Simulation summary

- ZnAl3SiN5 (P1): r²SCAN formation energy -1.36 eV per atom
- LiMnO2 (I41/amd): r2SCAN+U formation energy -2.15 eV per atom; vs experiment: LiMnO2 (Pmmn): formation enthalpy -839.4 kJ/mol (powder, 300 K)
- kieserite-type CoSO4·H2O: r2SCAN+U+rVV10 formation energy -1.42 eV per atom; vs experiment: formation enthalpy -1.381 eV/atom (298.15 K, compiled experimental value)
- monoclinic AgAuF6 (#14): r2SCAN+rVV10 formation energy -1.20 eV per atom
- hexagonal LaFeNi4 (#180): r²SCAN formation energy -0.18 eV per atom; vs experiment: LaFeNi4 (CaCu5 type, P6/mmm): formation enthalpy -129.7 kJ/mol (298 K, calorimetry)
- orthorhombic Cs2CuGaCl6 (#44): r2SCAN+rVV10 formation energy -1.67 eV per atom
- tetragonal beryllium arsenide (#122): r2SCAN+rVV10 formation energy -0.17 eV per atom
- TaRhAs (Pnma): r²SCAN formation energy -0.51 eV per atom